NaErSe2 (R-3m): calculated and measured properties

### Lattice constant a
| source | value | notes |
|---|---|---|
| GGA-PBEsol | 4.092 Å | calculated |
| measured | 4.091 Å | α-NaFeO2 type, hexagonal axes |

### Lattice constant c
| source | value | notes |
|---|---|---|
| GGA-PBEsol | 20.45 Å | calculated |
| measured | 20.8 Å | NaFeO2 type |
| measured | 20.798 Å | 300 K, powder X-ray diffraction |